Compound	Symmetry	Case	Theory	Remark	Result	experiment
CdYSn2	No. 123	-	LDA	-	mean density of states in a window of roughly ±0.2 eV centred on E_F 0.413 states/eV per atom; mean Fermi velocity ⟨v_F⟩ 7.391 10⁵ m/s	-
TaVIr2O8	No. 71	-1% (001) biaxial strain	HSE06	-	calculated electronic band gap 0.0 eV	-
Nb3Fe	No. 225	same cell size and shape as Nb3Ru	PBEsol	without LO-TO splitting	ω_max(Γ) 221 cm-1	-
ScGaWO6	No. 163	-	HSE06	-	lowest Γ-point phonon frequency excluding acoustic modes (imaginary reported as negative) 61.96 cm-1	-
ScZn2GaAl	No. 44	-	PBEsol	-	mass per unit volume 5.445 g/cm3; average nearest-neighbour interatomic distance 2.511 Å; a-axis lattice constant 3.878 Å; unit-cell parameter b 3.916 Å; lattice parameter c 10.94 Å; ⟨d_NN⟩ (Sc site, 16-fold coordination) 3.174 Å	-
Ge3SnC4	P-6m2	-	r2SCAN+rVV10	doubtful: two programs disagree under rev-vdW-DF2	lattice parameter c 13.89 Å	-
Hf3MoRu2	No. 123	-	HSE06	-	stiffness matrix element C33 358.0 GPa; stiffness matrix element C44 85.28 GPa; Poisson's ratio from the Hill-averaged bulk and shear moduli 0.302; speed of sound (longitudinal, polycrystalline) 4.864 km/s; polycrystalline transverse sound velocity 2.590 km/s; Debye temperature from elastic wave velocities 333.5 K	-
PdGa2	No. 225	-	PBEsol	-	V/N 17 Å³/atom	-
Ag2AlInO4	C2/m	-	PBEsol	doubtful: it relaxed to a cell whose proportions differ from the given one's by over 8%	V/N 13 Å³/atom	-
LiCu3SSe	P3m1	-	PET-OMAD-S (machine-learned potential)	without LO-TO splitting	ω_max(Γ) 421 cm-1	-
Si2GeP4	No. 74	-	PBEsol	-	formation energy from the elements 0.1 eV atom⁻¹	-
cesium zirconium chloride	No. 164	-	PBEsol	-	bulk modulus K 13 GPa	-
B4P3Sb	No. 156	uniaxial strain ε = +0.5% along [1-100]	PET-OMat-S (machine-learned potential)	-	strain-induced change in total energy 0.269 meV per atom; stress along the uniaxial loading direction (positive for tension) 1.342 GPa	-
germanium disulfide	No. 122	-	DD-RSH-CAM	-	calculated min. direct gap 4.386 eV	-
NbReMo2Se8	No. 25	-	r2SCAN+D3(BJ)	-	mass per unit volume 7.448 g/cm3; average nearest-neighbour interatomic distance 2.524 Å; a-axis lattice constant 3.365 Å; unit-cell parameter b 12.64 Å; lattice parameter c 5.781 Å; ⟨d_NN⟩ (Re site, 6-fold coordination) 2.509 Å	-
Ti4IrRh	No. 123	-	r2SCAN	-	formation energy from the elements -0.7 eV atom⁻¹	-
orthorhombic barium disilicide	No. 62	-	PBEsol	doubtful	static dielectric constant ε_0 20	-
MoWPt8	No. 83	-	OFR2	-	formation energy from the elements -0.3 eV atom⁻¹	-
2H-TaS2	P63/mmc	-	r2SCAN+D3(BJ)	-	V/N 19 Å³/atom	volume 19.18 Å³/atom (diffraction)
BaMg2Cu	No. 160	same cell size and shape as BaMg2Au	HSE06	-	mean density of states in a window of roughly ±0.2 eV centred on E_F 0.594 states/eV per atom; mean Fermi velocity ⟨v_F⟩ 5.660 10⁵ m/s	-
Mg3ZnO4	No. 47	pressurized to 4 GPa	SCAN+rVV10	-	V/N 9 Å³/atom	-
CaScPt2Al	No. 119	-	PET-OMAD-S (machine-learned potential)	-	formation energy from the elements -1.0 eV atom⁻¹	-
rock-salt ZrC	Fm-3m	-	LAK	-	calculated electronic band gap 0.0 eV	-
MgSc2Ag	No. 225	-	HSE06	-	mean density of states in a window of roughly ±0.2 eV centred on E_F 0.591 states/eV per atom; mean Fermi velocity ⟨v_F⟩ 5.374 10⁵ m/s; arithmetic mean of the Voigt and Reuss shear moduli 37.15 GPa; Hill-averaged Young's modulus 93.75 GPa; stiffness matrix element C11 92.19 GPa; stiffness matrix element C12 52.34 GPa	-
InTaF6	No. 166	-	PBEsol	-	directionally averaged hole effective mass (harmonic mean) 1.295 m₀; arithmetic mean of the Voigt and Reuss shear moduli 4.94 GPa; Hill-averaged Young's modulus 13.49 GPa; stiffness matrix element C11 29.12 GPa; stiffness matrix element C12 19.65 GPa	-
ScNi4Au	No. 216	-	r2SCAN	-	mean density of states in a window of roughly ±0.2 eV centred on E_F 0.939 states/eV per atom	-
CaMgCu	I4mm	-	TM	doubtful	mean density of states in a window of roughly ±0.2 eV centred on E_F 0.556 states/eV per atom	-
TiTaNb6	No. 38	same cell size and shape as TiTaW6	HSE06	-	calculated electronic band gap 0.0 eV	-
AsSeBr	No. 11	-	SCAN	-	calculated electronic band gap 1.2 eV	-
magnesium tin nitride	No. 156	-	PET-OMAD-S (machine-learned potential)	-	V/N 14 Å³/atom	-
Y2PdSi	No. 38	-	r2SCAN+rVV10	-	mean density of states in a window of roughly ±0.2 eV centred on E_F 0.491 states/eV per atom; mean Fermi velocity ⟨v_F⟩ 3.422 10⁵ m/s	-
TaW3	No. 123	-	PBEsol	without LO-TO splitting	ω_max(Γ) 219 cm-1	-